Calculated properties

Calculations on CsMnTe₂ (P1̄) with r²SCAN yield a lattice constant a of 3.964 Å, a lattice constant b of 7.377 Å and a lattice constant c of 10.64 Å.
With r²SCAN, we obtain for an antimony-for-tin substitution (Sb_{Sn}) in Ti₂Sn (Cmcm) (1 in 12) a lattice constant a of 3.583 Å, a lattice constant b of 13.84 Å, a lattice constant c of 4.426 Å, a mean distance from the doped site to its 10 nearest neighbours of 2.894 Å and a change in volume per atom of -0.069 %.
With HSE06, we obtain for a tin-for-silicon substitution (Sn_{Si}) in Cd₂Si₂P₃As (C2) (12.5% Sn) a lattice constant a of 12.14 Å, a lattice constant b of 5.760 Å, a lattice constant c of 5.799 Å, a mean distance from the doped site to its 4 nearest neighbours of 2.510 Å and a change in volume per atom of 2.292 %.
With r2SCAN+D3(BJ), we obtain for a chlorine-for-sulfur substitution (Cl_{S}) (site 1 of 4) in TiMo₃S₄Se₄ (P3m1) (1 in 16) a lattice constant a of 3.277 Å, a lattice constant c of 25.21 Å, a mean distance from the doped site to its 3 nearest neighbours of 2.516 Å and a change in volume per atom of 0.324 %.
Calculations on Ac2SiI2 (C2/m) with rev-vdW-DF2 yield a lattice constant a of 7.992 Å, a lattice constant b of 4.623 Å, a lattice constant c of 11.30 Å, a density of 6.025 g/cm³, a mean distance to the nearest neighbour of 3.269 Å and a mean distance from Si to its 6 nearest neighbours of 3.176 Å.
Calculations on W₂Mo₃ (I4/mmm) with r²SCAN yield a lattice constant a of 3.157 Å, a lattice constant c of 15.79 Å, a density of 13.83 g/cm³, a mean distance to the nearest neighbour of 2.734 Å and a shortest distance between two atoms of 2.733 Å.
With r²SCAN, we obtain for a platinum-for-nickel substitution (Pt_{Ni}) (next to 11 Ni and 1 P) in Ni₈P (I4/mmm) (1 in 24) a lattice constant a of 7.353 Å, a lattice constant c of 3.544 Å, a mean distance from the doped site to its 12 nearest neighbours of 2.531 Å and a change in volume per atom of 2.238 %.
With PBEsol, we obtain for Tl₂MnGeCl₆ (R3̄) (remark: not the ground state) a lattice constant a of 7.172 Å, a lattice constant c of 17.11 Å, a density of 4.896 g/cm³, a mean distance to the nearest neighbour of 2.629 Å and a shortest distance between two atoms of 2.472 Å.
Calculations on a silicon-for-gallium substitution (Si_{Ga}) in theta-CuGa₂ (P4/mmm) (6.25% Si) with r²SCAN yield a lattice constant a of 2.815 Å, a lattice constant c of 5.731 Å, a mean distance from the doped site to its 9 nearest neighbours of 2.634 Å and a change in volume per atom of -0.273 %.
With r2SCAN+rVV10, we obtain for tin(II) bromide (SnBr₂) (Pnma) a lattice constant a of 8.574 Å, a lattice constant b of 4.186 Å and a lattice constant c of 10.44 Å. As measured, SnBr2 (Pnma) has a = 8.394, b = 4.237, c = 10.525 Å (X-ray powder diffraction, on the paper's own axes).
Calculations on a copper-for-cobalt substitution (Cu_{Co}) (site 1 of 3) in IrCo₅Al₆ (C2/m) (1 in 15) with PBEsol yield a lattice constant a of 4.052 Å, a lattice constant b of 12.14 Å, a lattice constant c of 5.732 Å, a mean distance from the doped site to its 8 nearest neighbours of 2.508 Å and a change in volume per atom of 0.791 %.
Calculations on Cr substituting for Pt in Sr3CuPtO6 (C2/c) (1 in 4) with r²SCAN (remark: not the ground state) yield a lattice constant a of 9.274 Å, a lattice constant b of 9.716 Å, a lattice constant c of 6.692 Å, a mean distance from the doped site to its 6 nearest neighbours of 1.942 Å and a change in volume per atom of -0.996 %.
With r²SCAN, we obtain for Ni substituting for Zn (site 3 of 5) in Ca2Zn7In (P-4m2) (14.3% Ni) (remark: doubtful: the k-mesh, or the interpolation on it, may be too coarse) a lattice constant a of 4.149 Å and a lattice constant c of 10.89 Å.
Calculations on a cadmium-for-palladium substitution (Cd_{Pd}) (next to 2 Al, 7 Pd and 4 Sc) in Sc₂Pd₅Al (Pbam) (1 in 20) with r²SCAN yield a lattice constant a of 5.615 Å, a lattice constant b of 11.04 Å, a lattice constant c of 4.133 Å, a mean distance from the doped site to its 13 nearest neighbours of 2.917 Å and a change in volume per atom of 1.614 %.
Calculations on a sulfur-for-nitrogen substitution (S_{N}) in La₃AlN (R3̄m) (1 in 7) with r²SCAN yield a lattice constant a of 7.290 Å, a lattice constant c of 8.923 Å, a mean distance from the doped site to its 6 nearest neighbours of 2.769 Å and a change in volume per atom of 3.213 %.
With r²SCAN, we obtain for an oxygen-for-nitrogen substitution (O_{N}) (next to 2 Ga and 2 In) in InGa₄N₅ (Imm2) (1 in 15) a lattice constant a of 3.235 Å, a lattice constant b of 16.37 Å, a lattice constant c of 4.618 Å, a mean distance from the doped site to its 4 nearest neighbours of 2.096 Å and a change in volume per atom of 0.814 %.
Calculations on a tantalum-for-titanium substitution (Ta_{Ti}) (14-fold site) in Ti₃Ru (P4/mmm) (1 in 24) with r²SCAN yield a lattice constant a of 3.061 Å, a lattice constant c of 6.739 Å, a mean distance from the doped site to its 14 nearest neighbours of 2.986 Å and a change in volume per atom of 0.107 %.
With r²SCAN, we obtain for Hf substituting for Sc in ScGeTaO6 (P42nm) (1 in 4) a lattice constant a of 4.653 Å, a lattice constant c of 9.173 Å, a mean distance from the doped site to its 6 nearest neighbours of 2.079 Å and a change in volume per atom of 0.573 %.
Calculations on a rhenium-for-platinum substitution (Re_{Pt}) in A15 Cr₃Pt (Pm3̄n) (12.5% Re) with r²SCAN yield a lattice constant a of 4.638 Å, a mean distance from the doped site to its 12 nearest neighbours of 2.561 Å and a change in volume per atom of 0.117 %.
Calculations on Y2PtSi3 (Fmmm) with r²SCAN yield a lattice constant a of 8.090 Å, a lattice constant b of 8.245 Å and a lattice constant c of 14.03 Å.
With r²SCAN, we obtain for Mn₃TeO₈ (P2) a lattice constant a of 4.504 Å, a lattice constant b of 5.510 Å and a lattice constant c of 4.941 Å.
Calculations on a vanadium-for-titanium substitution in a sheet of HfTi₂Te₆ (1 in 8) with r²SCAN yield a lattice constant a of 6.675 Å, a height between the outermost atoms of 3.503 Å, a mean distance from the doped site to its 6 nearest neighbours of 2.811 Å and a change in area per atom of -1.120 %.
With r²SCAN, we obtain for Pb₄S₃Se (R3̄m) a lattice constant a of 4.261 Å and a lattice constant c of 41.72 Å.
With r²SCAN, we obtain for Hf substituting for Ta in AlB2-type TaB2 (P6/mmm) (1 in 8) a lattice constant a of 3.095 Å, a lattice constant c of 3.325 Å, a mean distance from the doped site to its 12 nearest neighbours of 2.450 Å and a change in volume per atom of 0.892 %.